According to DFT (r2SCAN), orthorhombic NiRb<sub>2</sub>As<sub>2</sub> [Pnma] has an average volume per atom of 30.2 Å³/atom.
At the r²SCAN+rVV10 level, 2H-Ge shows an average volume per atom of 22.6 Å³/atom. In the lab, Ge (Fd-3m) shows a volume of 22.64 Å³/atom (298 K, diffraction).